First-principles data

formula, symmetry, measured, method, result
orthorhombic La2O2(CO3), Ama2, -, r²SCAN shifted to the HSE06 gap, "n (E ∥ a, λ = 589 nm) 1.92; n (E ∥ b, λ = 589 nm) 1.85; n_c(589 nm) 1.90"
K2MnCl2F4, I4/mmm, -, r²SCAN+U shifted to the HSE06 gap, refractive index perpendicular to the c axis at 589 nm 1.57; n_c(589 nm) 1.95
Cs2NbOCl5, I4mm, -, r²SCAN+rVV10 shifted to the HSE06 gap, refractive index perpendicular to the c axis at 589 nm 1.87; n_c(589 nm) 1.82
rhombohedral K3AsO3S, R3c, -, r²SCAN shifted to the HSE06 gap, refractive index perpendicular to the c axis at 589 nm 1.67; n_c(589 nm) 1.77
tetragonal C9H8N4, P4_2/n, -, r²SCAN+rVV10 shifted to the HSE06 gap, refractive index perpendicular to the c axis at 589 nm 1.64; n_c(589 nm) 1.66
matlockite-type EuBrF, -, -, r²SCAN shifted to the HSE06 gap, refractive index perpendicular to the c axis at 589 nm 1.89; n_c(589 nm) 1.84
monoclinic AgNO2, C2, -, r²SCAN+rVV10 shifted to the HSE06 gap, "refractive index at 7° from [001] at a wavelength of 589 nm 1.81; n (E ∥ b, λ = 589 nm) 2.01; index of refraction at 589 nm approximately perpendicular to the bc-plane 2.35"
monoclinic YAlSe3, Cm, -, r²SCAN+rVV10 shifted to the HSE06 gap, "principal refractive index at 589 nm (35° from a) 2.69; refractive index at 25° from [001] at a wavelength of 589 nm 2.72; n (E ∥ b, λ = 589 nm) 2.80"
triclinic Mg2WMoO6, P1, -, r²SCAN+U shifted to the HSE06 gap, refractive index n at 55° from [010] (λ = 589 nm) 2.33; refractive index at 16° from [001] at a wavelength of 589 nm 2.56; principal refractive index at 589 nm (51° from a) 2.60
Sr5Ge2P6, Pbam, -, r²SCAN+rVV10 shifted to the HSE06 gap, "n (E ∥ a, λ = 589 nm) 3.29; n (E ∥ b, λ = 589 nm) 3.24; n_c(589 nm) 3.24"
monoclinic BaEu2Si3O10, P2_1/m, -, r²SCAN shifted to the HSE06 gap, "n (E ∥ b, λ = 589 nm) 1.72; index of refraction at 589 nm approximately perpendicular to the bc-plane 1.72; refractive index at 4° from [001] at a wavelength of 589 nm 1.81"
trigonal BiIr2O6, P-31m, -, r²SCAN shifted to the HSE06 gap, refractive index perpendicular to the c axis at 589 nm 0.82; n_c(589 nm) 0.58
trigonal KTlSnF6, P-31c, -, r²SCAN shifted to the HSE06 gap, refractive index perpendicular to the c axis at 589 nm 1.54; n_c(589 nm) 1.53
orthorhombic RbBa2NpO5, Immm, -, r²SCAN shifted to the HSE06 gap, "n (E ∥ a, λ = 589 nm) 1.88; n (E ∥ b, λ = 589 nm) 1.89; n_c(589 nm) 1.97"
monoclinic Li2NiCo(PO4)2, P2_1/m, -, r²SCAN+U shifted to the HSE06 gap, "n (E ∥ b, λ = 589 nm) 1.72; n_c(589 nm) 1.73; n (E ∥ a, λ = 589 nm) 1.73"
trigonal Sr3Cr2MoO9, P-3m1, -, r²SCAN+U shifted to the HSE06 gap, refractive index perpendicular to the c axis at 589 nm 2.61; n_c(589 nm) 2.76
tetragonal RbF2, I4/mmm, -, r²SCAN shifted to the HSE06 gap, refractive index perpendicular to the c axis at 589 nm 1.37; n_c(589 nm) 1.79
orthorhombic perovskite LaScO3, -, "LaScO3 (Pnma): refractive index 2.11 (film, ellipsometry at 400 nm)", r²SCAN shifted to the HSE06 gap, "n (E ∥ a, λ = 589 nm) 2.08; n (E ∥ b, λ = 589 nm) 2.06; n_c(589 nm) 2.10"
orthorhombic Rb2Ag2HfTe4, C222, -, r²SCAN+rVV10 shifted to the HSE06 gap, "n (E ∥ a, λ = 589 nm) 2.76; n (E ∥ b, λ = 589 nm) 2.78; n_c(589 nm) 2.72"
NaZnF4, P21/c, -, r²SCAN shifted to the HSE06 gap, "refractive index at 43° from [001] at a wavelength of 589 nm 2.26; n (E ∥ b, λ = 589 nm) 2.74; principal refractive index at 589 nm (26° from a) 2.80"
monoclinic CsRb(SeH)2, Pm, -, r²SCAN+rVV10 shifted to the HSE06 gap, "refractive index at 43° from [001] at a wavelength of 589 nm 1.80; n (E ∥ b, λ = 589 nm) 1.82; principal refractive index at 589 nm (30° from a) 1.82"
Ba2SrBi2, P-3m1, -, r²SCAN shifted to the HSE06 gap+SOC, refractive index perpendicular to the c axis at 589 nm 3.45; n_c(589 nm) 3.48
orthorhombic AcFeO3, Imma, -, r²SCAN+U shifted to the HSE06 gap, "n (E ∥ a, λ = 589 nm) 2.29; n (E ∥ b, λ = 589 nm) 2.29; n_c(589 nm) 2.31"
orthorhombic CaInBr3, Cmcm, -, r²SCAN+rVV10 shifted to the HSE06 gap, "n (E ∥ a, λ = 589 nm) 2.11; n (E ∥ b, λ = 589 nm) 2.12; n_c(589 nm) 2.10"